Formula  Symmetry  System  Functional  Remark  Result  experimental value
Ti2SiO6  C2, #5  -3% [001] uniaxial strain, lateral dimensions fixed  GGA-PBEsol  doubtful  average electron effective mass 1.81 mₑ  -
TiCoSi  Pnma  +3% uniaxial strain along [010]  DFT-LDA  -  mean density of states in a window of roughly ±0.4 eV centred on EF 0.778 states/eV per atom; strain-induced change in total energy 7.830 meV/atom; uniaxial stress (+ tensile, − compressive) 6.299 GPa  -
Mg3Se2Te  P3m1, #156  -  GGA-PBEsol  -  theoretical Eg 1.54 eV  -
m-hafnium dioxide  -  uniaxial strain ε = +1.6% along [010]  GGA-PBEsol  -  theoretical Eg 3.88 eV  unstrained HfO2 (P21/c): band gap 5.9 eV
Ti2NBr  P-6m2, #187  (0001) biaxial strain, ε = -2%  PET-OMat-S (machine-learned potential)  -  cell volume per atom 13.3 Å³ per atom  -
RuMoS5  I4mm, #107  -  PET-OMat-S (machine-learned potential)  -  cell volume per atom 30.9 Å³ per atom  -
niobium germanium carbide  P3m1, #156  -  SevenNet-l3i5 (machine-learned potential)  -  Hill shear modulus 24.81 GPa; VRH-averaged elastic modulus E 69.42 GPa; elastic tensor component C11 138.8 GPa; elastic tensor component C12 66.50 GPa; elastic tensor component C13 113.9 GPa; elastic tensor component C33 281.6 GPa  -
ordered PbTe0.5S0.5  P4/mmm, #123  1 GPa  GGA-PBEsol  -  lattice parameter a 4.361 angstrom; c-axis lattice parameter 6.173 angstrom; volumetric mass density 8.121 g/cm^3; average distance from each atom to its closest neighbor 3.084 angstrom; ⟨dNN⟩ (Pb site, 6-fold coordination) 3.084 angstrom  -
MnFeCo2Ni4  C2/m, #12  -  GGA-PBEsol  -  enthalpy of formation -0.03 eV per atom  -
PbSi  I-4m2, #119  -  GGA-PBE  -  cell volume per atom 24.7 Å³ per atom  -
TiSeTe  P-3m1  +2% biaxial strain in the (0001) plane, other dimensions held  DFT-LDA  -  strain-induced change in total energy 6.114 meV/atom; avg. in-plane stress (+ = tension) 2.279 GPa  -
In6P4SbAs  C2  +5.4% shear strain between [100] and [010]  GFN1-xTB (tight binding)  -  strain-induced change in total energy 5.974 meV/atom; tangential stress 1.306 GPa  -
Ag11CuSn4  Amm2  +0.8% biaxial strain in the (001) plane  GGA-PBE  -  cell volume per atom 19.1 Å³ per atom  -
AgCuCoF6  P4_2nm, #102  -  r²SCAN  -  net spin moment 0.56 μ_B/atom  -
CoPbH3  Cmcm, #63  (010) biaxial strain, ε = +1.2%  rVV10  -  mean density of states in a window of roughly ±0.2 eV centred on EF 0.474 states/eV per atom; strain-induced change in total energy 1.462 meV/atom; avg. in-plane stress (+ = tension) 1.634 GPa  -
GeIn2S2Te2  I-4m2, #119  using the GeSc2S2Te2 cell parameters  GGA-PBEsol  -  theoretical Eg 0.00 eV  -
Ag2CuNbO4  P-6m2, #187  -  MACE-MPA-0 (machine-learned potential)  -  enthalpy of formation -1.05 eV per atom  -
Ti2CN  P4/mmm, #123  +2% [100] uniaxial strain, lateral dimensions fixed  GGA-PBEsol  -  density of states at the Fermi energy 0.316 states/eV per atom; mean Fermi velocity ⟨vF⟩ 6.004 10⁵ m/s; strain-induced change in total energy 6.295 meV/atom; uniaxial stress (+ tensile, − compressive) 10.50 GPa  -
CdHgO2  P4/mmm  -  GGA-PBEsol  -  cell volume per atom 13.7 Å³ per atom  CdHgO2 (C2/m): volume 15.04 Å³/atom (diffraction)
Be2Hf2AlSb  P-6m2, #187  -  rVV10  doubtful: it includes the strain energy of another functional's geometry  enthalpy of formation -0.09 eV per atom  -
Ba2FeVO6  Pmm2, #25  (100) biaxial strain, ε = -1.5%  GGA-PBEsol  -  mean density of states in a window of roughly ±0.2 eV centred on EF 0.264 states/eV per atom; spin polarization near EF -37.74 %; largest local spin magnetic moment μ_spin 2.907 μB; avg. in-plane stress (+ = tension) -2.334 GPa  -
TiRuO3  R3c  -3% biaxial strain in the (0001) plane, other dimensions held  r²SCAN  -  average distance from each atom to its closest neighbor 1.936 angstrom; shortest center-to-vertex distance in the O coordination polyhedron 1.919 angstrom; longest O–neighbour distance in the first coordination sphere 2.065 angstrom  -
Br2Cl3F3  Cm, #8  -  DFT-LDA  doubtful: it relaxed to a cell whose proportions differ from the given one's by over 8%  enthalpy of formation -0.67 eV per atom  -
CdMnSSe  Cm, #8  -  GGA-PBEsol  -  net spin moment 0.00 μ_B/atom  -